Calculated properties

When chalcopyrite CuGaS2 in I-42d, tetragonal is calculated with HSE12s, the volume is 19.0 Å³/atom. As measured, it has a volume of 18.72 Å³/atom (diffraction).

When orthorhombic YScPdZn in Amm2, orthorhombic is calculated with HSE06, the theoretical band gap is 0.00 eV.

We ran LDA on Ca2HgF6 in Immm (-1.2% biaxial strain in the (001) plane) and found that its theoretical smallest direct gap is 2.857 eV.

We ran HISS on tetragonal ZrPt2Cu in I4/mmm, tetragonal (in the TiPt2Cu lattice) and found that its density of states within about 0.2 eV of the Fermi level is 0.279 states/eV per atom and its mean Fermi velocity is 7.488 10⁵ m/s.

We ran PET-OMAD-S (machine-learned potential) on TlAlO2 in P63/mmc (remark: without LO-TO splitting) and found that its top optical phonon is 600 cm-1.

We ran PET-MAD-S 1.6 (machine-learned potential) on Ag2SiSeTe2 in Cmc21 and found that its shear modulus (Hill average) is 9.95 GPa, its Young's modulus (Hill average) is 27.52 GPa, its Poisson's ratio (Hill average) is 0.383, its longitudinal speed of sound in a polycrystal is 3.044 km/s, its transverse speed of sound in a polycrystal is 1.327 km/s and its elastic Debye temperature is 146.4 K.

We ran EAM (force field) on rhombohedral Pt4Cu3 in R3, rhombohedral and found that its elastic constant C44 is 45.01 GPa, its Poisson's ratio (Hill average) is 0.383, its longitudinal speed of sound in a polycrystal is 4.007 km/s, its transverse speed of sound in a polycrystal is 1.746 km/s and its elastic Debye temperature is 248.7 K.

When Sr2TlInBr5Cl in P1 is calculated with PBEsol, the mean electron mass is 1.08 m_e.

We ran LDA on MgZn2O3 in Cc and found that its theoretical band gap is 1.50 eV. In experiments on MgZn2O3 (alloy, P63mc), the band gap is 3.99 eV (film, optical transmission).

We ran HSE12 on tetragonal Ta3HfW2 in P4/mmm, tetragonal and found that its lowest optical phonon at the zone centre (negative if imaginary) is 40.27 cm⁻¹.

We ran HSEsol on orthorhombic LaRh2Pt3 in Cmmm, orthorhombic and found that its density of states within about 0.2 eV of the Fermi level is 0.528 states/eV per atom.

When K2Na2PbO4 in C2/m is calculated with r2SCAN, the volume is 16.9 Å³/atom.

When tetragonal AgAlSnTe4 in I-4, tetragonal is calculated with LDA, the hole mass (harmonic mean over directions) is 0.186 m_e, the shear modulus (Hill average) is 17.17 GPa, the Young's modulus (Hill average) is 43.98 GPa, the elastic constant C11 is 46.78 GPa and the elastic constant C12 is 22.39 GPa.

When orthorhombic ordered Sn0.125Ge0.125Si0.75 in Pmm2, orthorhombic ([010]–[001] shear strain: +4.5%) is calculated with GFN1-xTB (tight binding), the energy relative to the unstrained cell is 6.370 meV/atom and the shear stress is 1.953 GPa.

When trigonal Cd2ZnSeTe2 in P3m1, trigonal is calculated with PBEsol, the lowest optical phonon at the zone centre (negative if imaginary) is 26.64 cm⁻¹, the mean lattice thermal conductivity at 300 K is 4.604 W/(m K), the lattice thermal conductivity across the c axis at 300 K is 4.723 W/(m K) and the mean lattice thermal conductivity at 300 K with a single isotope of each element is 4.671 W/(m K).

When CdZn3O4 in P-43m (on the lattice of MgZn3O4) is calculated with r2SCANh, the theoretical smallest direct gap is 1.666 eV. Experiment gives CdZn3O4 (alloy, P63mc) a band gap of 2.46 eV (film, near-band-edge luminescence).

We ran HSE06 on tetragonal KSrTi2O6 in P4/mmm, tetragonal and found that its volume is 11.9 Å³/atom.

We ran r2SCAN+rVV10 on trigonal ordered In0.5Ga0.5Sb0.75As0.25 in P3m1, trigonal (+3% biaxial strain parallel to (0001), zero out-of-plane strain) and found that its density of states within about 0.2 eV of the Fermi level is 0.068 states/eV per atom.

We ran MN15 on monoclinic KSeO2F in P21/m, monoclinic (uniaxial strain ∥ [100]: +1.6%, transverse dimensions constant) and found that its theoretical band gap is 7.20 eV.

We ran HSE06 on CoInSi in P21/m (+3% biaxial strain in the (010) plane) (remark: without LO-TO splitting) and found that its top optical phonon is 415 cm-1.

We ran PET-OMAD-S (machine-learned potential) on cubic LuZrRu2 in Fm-3m, cubic and found that its transverse speed of sound in a polycrystal is 2.447 km/s and its elastic Debye temperature is 315.8 K.

We ran LDA on BaIrO2 in Cmcm (remark: doubtful: it includes the strain energy of another functional's geometry) and found that its energy of formation is -1.87 eV/atom.

We ran r2SCAN on rhombohedral ordered MgS0.2Se0.2Te0.6 in R3m, rhombohedral (remark: without LO-TO splitting) and found that its top optical phonon is 371 cm-1.

When Ba2CdSe2F2 in P-4m2 is calculated with PET-MAD-S 1.6 (machine-learned potential), the bulk modulus is 46 GPa.

We ran HSE12 on trigonal Mg2SiO4 in P-3m1, trigonal (uniaxially strained by -1.2% along [1-100]) and found that its theoretical smallest direct gap is 7.235 eV. Experiment gives unstrained Mg2SiO4 (forsterite, Pnma) a band gap of 8.4 eV (single crystal).

When rhombohedral BaVO2 in R-3m, rhombohedral is calculated with PBEsol+SOC (remark: not the ground state), the density of states within about 0.2 eV of the Fermi level is 1.107 states/eV per atom, the largest spin moment on one atom is 2.218 μB and the largest orbital moment on one atom, in size is 0.064 μB.

When monoclinic K2NaAu3C6 in C2/m, monoclinic is calculated with PBEsol, the mean electronic relative permittivity is 4.501 and the long-wavelength refractive index (mean over directions) is 2.122.

We ran PBE0@PBE on trigonal Zn3S2Se in P3m1, trigonal (+3% biaxial strain parallel to (0001), zero out-of-plane strain) and found that its theoretical smallest direct gap is 3.221 eV.

We ran SevenNet-l3i5 (machine-learned potential) on orthorhombic MgCd5Te6 in C222, orthorhombic ([010]–[001] shear strain: +4.5%) and found that its energy relative to the unstrained cell is 3.701 meV/atom and its shear stress is 0.733 GPa.

When cubic ordered Cs0.5K0.5Br in Fm-3m, cubic (in the RbKBr2 lattice) is calculated with WC+SOC, the theoretical band gap is 4.23 eV.

We ran mTASK on cubic NbOsBi in F-43m, cubic and found that its theoretical smallest direct gap is 1.658 eV.

We ran PET-OMat-S (machine-learned potential) on tetragonal Ga3PSb2 in I-4m2, tetragonal and found that its volume is 26.8 Å³/atom.